Simulation summary

Q: What does r2SCAN meta-GGA give for nickel trialuminide (NiAl3) (Cmcm)?
A: The lattice parameter along the a axis is 3.637 angstrom, the unit-cell parameter b is 8.556 angstrom, the c-axis length is 7.418 angstrom, the density is 4.018 g/cm³ and the nearest-neighbor distance averaged over all atoms is 2.446 angstrom.
In the lab, NiAl3 (ε, Pnma) shows a density of 3.95 g/cm³.

Q: What does GGA-PBEsol give for F6 Hf1 Mg1 (C2/m)?
A: The frequency of the lowest Γ-point optical mode (negative values denote imaginary frequencies) is 23.56 cm⁻¹, the one-third of the trace of the high-frequency dielectric tensor is 2.008 and the orientationally averaged refractive index in the long-wavelength limit is 1.417.

Task: estimate the r2SCAN meta-GGA result for In3Ga2Al2As7 (R3m).
Answer: enthalpy of formation -0.4 eV atom⁻¹

Q: What does PET-OMAD-S (machine-learned potential) give for Sn4PbSe5 (I4/m)?
A: The enthalpy of formation is -0.5 eV atom⁻¹.

Q: What does rVV10 give for Al1 Ga1 S1 Se2 (R3m)?
A: The elastic stiffness c33 is 54.51 GPa, the elastic stiffness c44 is 10.19 GPa and the ν_VRH is 0.283.

Q: What does r2SCAN meta-GGA give for Cd3 Co1 Ni2 Pt6 (C2/m)?
A: The average volume per atom is 15 Å3/atom.

Q: What does GGA-PBEsol give for Au1 Cu2 Zr1 (Pmm2)?
A: The calculated band gap is 0.0 eV.

Task: estimate the r2SCAN meta-GGA result for Ag1 Al6 Ir1 Ti1 (P4mm) (lattice parameters set to TiIrCuAl6 values).
Answer: electronic DOS in a window of about ±0.2 eV centered on the Fermi energy 0.357 states/eV per atom

Q: What does DFT-LDA give for Co3 Mn4 Ni1 (Im-3m)?
A: The electronic DOS in a window of about ±0.2 eV centered on the Fermi energy is 1.218 states/eV per atom, the spin polarization ratio near the Fermi energy is 37.68 % and the maximum atom-resolved spin moment is 2.678 Bohr magnetons.

Task: estimate the GGA-PBEsol result for iron monoxide (FeO) (P42/mmc) (remark: not the ground state).
Answer: average volume per atom 10 Å3/atom
When FeO (R-3m) is measured, the volume is 10.05 Å³/atom (10 K, diffraction).

Q: What does MACE-MPA-0 (machine-learned potential) give for Cr1 Hf2 N3 (Immm) (ε_biax = +1.5% in the (001) plane) (remark: without LO-TO splitting)?
A: The maximum zone-center phonon frequency (no LO-TO splitting) is 503 cm⁻¹.

Q: What does PET-OMat-S (machine-learned potential) give for L12 Pt3Ni?
A: The average volume per atom is 15 Å3/atom.

Task: estimate the HSE06 hybrid DFT result for Mg3Sc6HfTi2 (Cmmm).
Answer: electronic DOS in a window of about ±0.4 eV centered on the Fermi energy 0.695 states/eV per atom, highest phonon frequency at q = 0 for the cell used in the calculation 255.4 cm⁻¹ and MgSc2Hf–MgSc2Ti mixing energy (P4/mmm endmembers as reference) 7.475 meV per atom

Q: What does DFT-LDA give for Al1 Ga2 N3 (I-4m2) (+0.8% [110] uniaxial strain)?
A: The calculated direct band gap is 2.536 eV.
As measured, Al1 Ga2 N3 (alloy, P63mc) has a band gap of 4.09 eV (film, photoluminescence peak).

Task: estimate the AM05 result for Ge3 Si2 Sn1 (P3m1).
Answer: electronic DOS in a window of about ±0.2 eV centered on the Fermi energy 0.075 states/eV per atom

Q: What does AM05 give for Sn2AlTaO6 (R-3)?
A: The hole effective mass (harmonic mean over directions) is 0.431 m_e.